According to HSE06, MgTaZn (P4/nmm) has an average volume per atom of 17.7 Å³/atom.
At the MACE-MPA-0 (machine-learned potential) level, tetragonal scheelite bismuth orthovanadate shows an average volume per atom of 13.1 Å³/atom. As measured, BiVO4 (Pbcn) has a volume of 13.51 Å³/atom (diffraction).